Formula	Symmetry	Case	Method	Volume per atom [Å3/atom]	lab value
CaCrMoO6	P312	-	MACE-MPA-0 (machine-learned potential)	13.0	-
AlB3N4	C2/m	at 2 GPa	r2SCAN+D3(BJ)	9.2	-
hexagonal Ta2NbN3	P-6m2, No. 187	-0.8% uniaxial strain along [1-100]	MACE-MPA-0 (machine-learned potential)	10.9	-
B2 YZn	Pm-3m, No. 221	-	DFT (r2SCAN)	22.7	volume = 22.56 Å³/atom (diffraction)
CuAu-ordered In0.5Ga0.5Sb	P-4m2, No. 115	-	DFT-PBEsol	31.6	-
B2 AuZn	Pm-3m, No. 221	at 8 GPa	DFT-PBE	15.2	AuZn (Pm-3m) at ambient pressure: volume = 15.48 Å³/atom (diffraction)
Sn3GeSi8	Cm	+2% uniaxial strain along [010]	PET-OMAD-S (machine-learned potential)	23.6	-
orthorhombic NiCrO4	Cmcm, No. 63	+0.5% uniaxial strain along [100]	CHGNet 0.3.0 (machine-learned potential)	12.1	unstrained NiCrO4 (Cmcm): volume = 11.57 Å³/atom (diffraction)
rhombohedral La3Ir8Ag	R3m, No. 160	+0.75% biaxial strain in the (0001) plane	PET-MAD-S 1.6 (machine-learned potential)	18.8	-
tetragonal ordered Cs0.5Li0.5PbCl3	P4/mmm, No. 123	at 6 GPa	DFT-PBE	30.0	-
tetragonal ordered Ba0.5Ca0.5ZrO3	P4/mmm, No. 123	-	MACE-MPA-0 (machine-learned potential)	14.9	-
MoGeSi	I4mm	+4.5% uniaxial strain along [110]	DFT-PBE	15.0	-
SnSi5	C2/m	-3% biaxial strain in the (100) plane	GFN1-xTB (tight binding)	22.5	-
VCoNiSi6	I4mm	-	SevenNet-l3i5 (machine-learned potential)	13.8	-
ScTaB2	Pmn21	+0.75% uniaxial strain along [010]	PET-MAD-S 1.6 (machine-learned potential)	12.0	-
tetragonal HfO2	P42/nmc, No. 137	-2% uniaxial strain along [001]	PET-OMAD-S (machine-learned potential)	10.7	unstrained HfO2 (P21/c): volume = 11.53 Å³/atom (diffraction)
SnO2	P3121	-0.5% biaxial strain in the (10-10) plane	DFT-PBE	18.4	unstrained SnO2 (P42/mnm): volume = 11.97 Å³/atom (diffraction)
ZrO2	Pca21	-1.6% uniaxial strain along [001]	rigid-ion Morse (force field)	11.3	unstrained ZrO2 (Pca21): volume = 11.28 Å³/atom (diffraction)
NdGa	Cmcm	-2% biaxial strain in the (010) plane	PET-OMat-S (machine-learned potential)	26.0	unstrained NdGa (Cmcm): volume = 26.04 Å³/atom (diffraction)
monoclinic TaVO5	Cm, No. 8	+1.5% uniaxial strain along [100]	DFT-PBEsol	12.9	unstrained TaVO5 (Pnma): volume = 16.19 Å³/atom (diffraction)
hexagonal InScAsI	P-6m2, No. 187	-	rev-vdW-DF2	32.3	-
hexagonal ordered Co2Ge0.5Si0.5	P-6m2, No. 187	at 2.5 GPa	DFT-PBEsol	10.7	-
orthorhombic Ti2NbVSi4	Pmmm, No. 47	+3% biaxial strain in the (001) plane	DFT-PBE	15.0	-
trigonal Ca3HfTi2O9	P-3m1, No. 164	-	MACE-MPA-0 (machine-learned potential)	12.5	-